Computed values

When BaMoAsO6 [P312] is calculated with DFT-PBEsol (remark: doubtful), the volume is 14.4 Å³/atom.
When bronze-phase titanium(IV) oxide is calculated with DFT-r2SCAN, the volume is 12.0 Å³/atom. When TiO2 (P42/mnm) is measured, the volume is 10.40 Å³/atom (diffraction).
We ran PET-OMat-S (machine-learned potential) on Ti<sub>2</sub>BTe [R-3m, #166] and found that its shear modulus (Hill average) is 73.25 GPa, its Young's modulus (Hill average) is 182.0 GPa, its elastic constant C11 is 211.2 GPa, its elastic constant C12 is 71.08 GPa, its elastic constant C13 is 72.32 GPa and its elastic constant C33 is 205.9 GPa.
We ran rSCAN on Sc3ZnAl2 [P4/mmm] (-3% biaxial strain in the (110) plane) and found that its density of states within about 0.2 eV of the Fermi level is 0.499 states/eV per atom.
When Pd<sub>3</sub>V [Fmmm, #69] is calculated with HSE03, the theoretical band gap is 0.00 eV.
When AgPtTi [P4/nmm, #129] is calculated with SG4, the density of states within about 0.2 eV of the Fermi level is 0.435 states/eV per atom.
We ran optB88-vdW on AlPdTe<sub>4</sub> [C2/m, #12] ((001)-plane biaxial strain: -2.4%) and found that its theoretical band gap is 0.00 eV.
When IrZr<sub>2</sub> [I4/mcm, #140] is calculated with PET-MAD-S 1.6 (machine-learned potential), the lowest optical phonon at the zone centre (negative if imaginary) is 67.41 cm⁻¹.
When WV3C4 [Amm2] is calculated with TM (remark: doubtful: the cell isn't fully relaxed), the volume is 11.7 Å³/atom.
When alpha-gallium mononitride ((10-10)-plane biaxial strain: -1%) is calculated with DD-r2SCANH, the theoretical band gap is 3.64 eV. In experiments on unstrained GaN (P63mc), the band gap is 3.39 eV (300 K).
When RbAuS2 [P4/mbm] is calculated with BEEF-vdW, the electron effective mass is 0.77 m_e.
When zirconium(IV) telluride (ZrTe<sub>2</sub>) [R-3m, #166] (external pressure of 3 GPa) is calculated with r2SCAN+D3(BJ), the volume is 29.2 Å³/atom.
When Hf<sub>3</sub>CdN<sub>4</sub> [Pm-3m, #221] is calculated with BEEF-vdW, the formation energy is -1.11 eV/atom.
We ran r2SCANh on SnRhNb [F-43m, #216] (under uniaxial strain of +1.5% in the [111] direction, other dimensions fixed) and found that its theoretical band gap is 1.35 eV.
When AlB<sub>2</sub>N<sub>3</sub> [P3m1, #156] (uniaxial strain ∥ [11-20]: +1%) is calculated with DFT-r2SCAN, the energy relative to the unstrained cell is 1.031 meV/atom and the uniaxial stress, positive in tension is 4.844 GPa.
When NiIr<sub>2</sub> [P-3m1, #164] (uniaxial strain ∥ [11-20]: +1%) is calculated with DFT (LDA), the magnetic moment is 0.00 μB/atom.
We ran PET-MAD-S 1.6 (machine-learned potential) on CuPt4 [I4/m] (+1.6% biaxial strain in the (001) plane, other dimensions held) (remark: without LO-TO splitting) and found that its highest zone-center phonon is 163 cm-1.
We ran DFT-PBEsol on NaBaP [P-62m] and found that its volume is 27.5 Å³/atom. Experiment gives it a volume of 28.37 Å³/atom (diffraction).
When Sn<sub>2</sub>PbCaTe<sub>4</sub> [P2/m, #10] is calculated with DFT-r2SCAN (remark: doubtful), the electron effective mass is 0.14 m_e.
We ran MACE-MPA-0 (machine-learned potential) on Au<sub>4</sub>TiSc<sub>3</sub> [P4/mmm, #123] and found that its lowest optical phonon at the zone centre (negative if imaginary) is 41.18 cm⁻¹.
When TaNb3S8 [C2/m] is calculated with HSE06+D3(BJ), the lowest optical phonon at the zone centre (negative if imaginary) is 105.8 cm⁻¹.
When Co<sub>2</sub>RuW [P4/mmm, #123] is calculated with DFT-HSE06, the bulk modulus is 325 GPa.
When Cs<sub>5</sub>F<sub>4</sub>I [C2/m, #12] is calculated with DFT-PBEsol, the shear modulus (Hill average) is 6.76 GPa, the Young's modulus (Hill average) is 17.28 GPa, the Poisson's ratio (Hill average) is 0.277, the longitudinal speed of sound in a polycrystal is 2.250 km/s and the transverse speed of sound in a polycrystal is 1.249 km/s.
When Al2TeSe4 [I4/m] (+1% biaxial strain in the (001) plane) is calculated with DFT-r2SCAN, the strain normal to the (001) plane is -0.288 %.
When RuSrSi<sub>3</sub> [I4mm, #107] is calculated with rev-vdW-DF2 (remark: doubtful: it includes the strain energy of another functional's geometry), the formation energy is -0.43 eV/atom.
We ran DFT-r2SCAN on LaIr2B2C [I4/mmm] and found that its density of states within about 0.2 eV of the Fermi level is 0.378 states/eV per atom, its Drude plasma energy (mean over directions) is 4.792 eV, its Drude plasma energy (in the basal plane) is 5.257 eV, its Drude plasma energy (along c) is 3.690 eV, its resistivity times mean free path, ρλ (mean over directions) is 12.69 10⁻¹⁶ Ω m² and its resistivity times mean free path, ρλ (in the basal plane) is 11.14 10⁻¹⁶ Ω m².
When GaKSiSeS<sub>3</sub> [P1, #1] is calculated with DFT-HSE06 (remark: without LO-TO splitting), the highest zone-center phonon is 524 cm-1.
We ran DFT-r2SCAN on HgCd<sub>3</sub>Mg<sub>2</sub>S<sub>6</sub> [P3m1, #156] (remark: doubtful) and found that its lattice thermal conductivity across the c axis at 300 K is 5.451 W/(m K).
When NiAs-type NbS [P63/mmc] (+3% biaxial strain in the (10-10) plane) is calculated with DFT-PBEsol (remark: without LO-TO splitting), the highest zone-center phonon is 367 cm-1.
When Ta2PtCu3 [R-3m] is calculated with PET-OMat-S (machine-learned potential), the volume is 14.5 Å³/atom.
We ran BEEF-vdW on GaSiO<sub>3</sub> [P-31m, #162] and found that its lowest optical phonon at the zone centre (negative if imaginary) is 190.1 cm⁻¹.
We ran v2-sregTM on antifluorite dilithium telluride [Fm-3m, #225] (-1.5% biaxial strain parallel to (001), zero out-of-plane strain) and found that its theoretical smallest direct gap is 3.665 eV.